DFT-PBE run on Na2TaNbO6 (No. 123), (001) plane strained biaxially by -2% finished: a = 3.896 Å, lattice parameter c = 8.006 Å, crystallographic density Dx = 5.683 g/cc, nearest-neighbor distance averaged over all atoms = 2.119 Å, minimum first-shell coordination distance d_min of Ta = 1.948 Å, maximum first-shell bond length around tantalum = 2.008 Å
MS2 run on ZnO (F-43m) finished: average volume per atom = 11.9 Å3/atom; vs experiment: ZnO (P63mc): volume = 11.90 Å³/atom (298 K, diffraction)
LAK run on TaN (No. 194) (remark: doubtful) finished: average band velocity magnitude at EF = 5.256 10⁵ m/s
revPBE run on CeB6 (No. 221) finished: largest local spin magnetic moment μ_spin = 0.585 Bohr magnetons; vs experiment: ordered moment = 0.7 μB (CaB6 type, for Ce, 1.3 K)
DFT-PBE run on NdGeSi (No. 74), (001) plane strained biaxially by -4.5% finished: average volume per atom = 21.0 Å3/atom
PBE0 run on LuAlO3 (No. 167) finished: calculated band gap Eg = 7.71 eV
DFT-PBEsol run on InAl2PAs2 (Cm) finished: calculated band gap Eg = 1.20 eV
DFT-PBE run on FeNiSi (Pnma) finished: heat of formation = -0.42 eV atom⁻¹
HSEsol run on ReVS3Te (No. 156) finished: calculated band gap Eg = 0.00 eV
DFT-PBE run on C54 TiSi2, -2% [001] uniaxial strain finished: electronic density of states near the Fermi level (within about 0.2 eV) = 0.354 states/eV per atom, strain energy = 7.354 meV atom⁻¹, uniaxial stress (tension positive) = -8.380 GPa
DFT-PBEsol run on BaSrZr2O6 (No. 25) finished: calculated band gap Eg = 3.19 eV
HSE03 run on ordered In0.5Sc0.5N (No. 156), lattice fixed to that of InAlN2 finished: calculated band gap Eg = 2.83 eV
DFT (LDA) run on Fe2PtNi (No. 47) finished: magnetization M = 1.56 μ_B/atom
DFT-PBE run on SrPbZr2O6 (Pmm2) finished: a = 4.158 Å, length of lattice vector b = 8.349 Å, lattice parameter c = 4.272 Å, crystallographic density Dx = 6.420 g/cc, nearest-neighbor distance averaged over all atoms = 2.162 Å
DFT-r2SCAN run on CdCrS2 (No. 160), lattice fixed to that of CdCrSe2 finished: magnetization M = 1.00 μ_B/atom
DFT-PBE run on CoClBr, 2D sheet finished: magnetization M = 1.00 μ_B/atom
DFT-r2SCAN run on ordered Mg0.6Zn0.4S (No. 139) finished: average volume per atom = 17.1 Å3/atom
DFT-PBEsol run on CsCl-type HfPt (remark: doubtful) finished: bulk modulus B = 198 GPa
DFT-PBEsol run on ordered Sn0.125Si0.875C (No. 156) finished: calculated Eg^dir = 2.401 eV
PET-OMat-S (machine-learned potential) run on W4NbC5 (No. 139) (remark: without LO-TO splitting) finished: ω_max(Γ) = 645 cm^-1
DFT-r2SCAN run on GaAlO3 (No. 155), lattice fixed to that of InAlO3 (remark: doubtful) finished: hole conductivity effective mass (directional harmonic mean) = 1.721 m0
DFT-HSE06 run on CuZn2InSe4 (I-42m), at 1 GPa finished: calculated band gap Eg = 1.35 eV
MACE-MPA-0 (machine-learned potential) run on SrPbTi2O6 (No. 225), (001) plane strained biaxially by -1% finished: average volume per atom = 12.3 Å3/atom
PET-OMat-S (machine-learned potential) run on Li3Bi (No. 194), +2.4% [11-20] uniaxial strain (remark: without LO-TO splitting) finished: ω_max(Γ) = 388 cm^-1
DFT-PBE run on ZrVN2 (No. 187) finished: average volume per atom = 10.4 Å3/atom
DFT (LDA) run on Hg5Al3 (No. 5) (remark: doubtful) finished: electronic density of states near the Fermi level (within about 0.2 eV) = 0.329 states/eV per atom
GFN1-xTB (tight binding) run on CSi7 (No. 38) finished: wavenumber of the lowest-lying optical phonon at the Brillouin zone centre (negative if imaginary) = 72.36 cm^-1
GFN1-xTB (tight binding) run on Ga6N5P (No. 156) finished: G_VRH = 41.24 GPa, VRH Young's modulus = 106.5 GPa, elastic modulus C11 = 142.2 GPa, elastic modulus C12 = 56.73 GPa, elastic modulus C13 = 48.68 GPa, elastic modulus C33 = 175.2 GPa
GFN1-xTB (tight binding) run on AlB3N4 (Amm2), at 0.5 GPa (remark: doubtful: it relaxed to a cell whose proportions differ from the given one's by over 8%) finished: CBM effective mass = 1.28 m0
DFT-PBEsol run on InLiMn2O4 (No. 25) finished: heat of formation = -1.49 eV atom⁻¹
DFT (LDA) run on GeSiCSn (No. 31) (remark: doubtful: it includes the strain energy of another functional's geometry) finished: heat of formation = 0.20 eV atom⁻¹
rev-vdW-DF2 run on WMoS3Se (R3m), -3% biaxial strain in the (0001) plane finished: average volume per atom = 17.7 Å3/atom